Simulation summary

Compound; Symmetry; System; Method; Remark; Result; experimental value
Ti3Ru; Pm-3n; -; r2SCAN; -; ΔH_f -0.28 eV per atom; -
Rh3AuAl4; No. 123; -; PET-OMat-S (machine-learned potential); -; ΔH_f -0.88 eV per atom; -
La4Ru4Si3Ge; No. 107; -; PET-MAD-S 1.6 (machine-learned potential); -; wavenumber of the lowest-lying optical phonon at the Brillouin zone centre (negative if imaginary) 74.49 cm⁻¹; -
Hf2V2CN3; No. 65; -; PBEsol; -; elastic Debye temperature θ_D 625.6 K; -
In2MnZnF6; No. 225; -; PBEsol; -; electron band mass 0.42 m0; -
RbAsF4; No. 5; -; PBEsol; -; "lattice parameter a 8.003 Å; b-axis length 4.722 Å; unit cell dimension c 6.479 Å; density ρ 3.455 g/cm³; mean nearest-neighbour (NN) spacing 2.013 Å; mean shortest distance from F to any other atom 1.858 Å"; -
HfZrS3Te; No. 8; -; r²SCAN+D3(BJ); -; "lattice parameter a 14.12 Å; b-axis length 3.734 Å; unit cell dimension c 6.442 Å; density ρ 5.422 g/cm³; mean nearest-neighbour (NN) spacing 2.594 Å; angle β between the conventional lattice vectors a and c 117.1 °"; -
Ni4AuIn3; No. 123; -; r2SCAN; -; mean atomic volume 14.7 Å³ per atom; -
NaZnCdAlSe3S; No. 1; -; r²SCAN0; -; mean atomic volume 24.8 Å³ per atom; -
elemental ruthenium; No. 166; -; MS0; -; "D(E) averaged from about 0.2 eV below to about 0.2 eV above E_F 0.797 states/eV per atom; average band velocity magnitude at E_F 5.652 10⁵ m/s"; -
HfZrMoRh; No. 216; -; PET-OMat-S (machine-learned potential); -; ΔH_f -0.47 eV per atom; -
Nb2Al; I4/mmm; -; r2SCAN; without LO-TO splitting; highest-frequency Γ mode without LO–TO splitting 306 cm⁻¹; -
InGa3P3Sb; No. 156; -; HSE06; without LO-TO splitting; highest-frequency Γ mode without LO–TO splitting 375 cm⁻¹; -
GaAl2AsN2; P3m1; -; PET-OMat-S (machine-learned potential); without LO-TO splitting; highest-frequency Γ mode without LO–TO splitting 707 cm⁻¹; -
MgWSe4; C2/c; -; r²SCAN+rVV10; doubtful: the gap is so narrow that the bands may be inverted; harmonic mean of the directional hole effective masses 0.248 m0; -
Sn4MgSe2Te3; R3m; -; r2SCAN; -; mean atomic volume 29.6 Å³ per atom; -
NaAg3HfSe4; No. 215; -; MS1; -; electron band mass 0.27 m0; -
RbNaPtC2; P3m1; -; PBEsol; -; highest Gamma-point phonon wavenumber of the calculated cell 1801 cm⁻¹; -
MnRu2Bi; Fm-3m; -; HSE06; -; mean atomic volume 15.8 Å³ per atom; -
BeAg2SiSe4; No. 82; -; r²SCAN+D4; doubtful; harmonic mean of the directional hole effective masses 0.475 m0; -
ZnHgSe2; No. 8; -; vdW-DF3-opt1; -; mean atomic volume 25.4 Å³ per atom; -
Zn3Al; No. 139; -; PBEsol; -; ρ(300 K) 4.2 uOhm cm; -
ε-Au3In; -; -0.75% biaxial strain in the (001) plane; r2SCAN; -; "lattice parameter a 4.657 Å; b-axis length 5.976 Å; unit cell dimension c 5.261 Å; density ρ 16.01 g/cm³; mean nearest-neighbour (NN) spacing 2.899 Å; shortest In–neighbor distance in the first coordination shell 2.895 Å"; Au3In (Pmmn): a = 4.746, b = 5.864, c = 5.168 Å (X-ray diffraction, on the paper's own axes)
Hg2Zn3Se4Te; No. 160; +0.5% biaxial strain in the (0001) plane; r2SCAN; -; calculated band gap 0.20 eV; -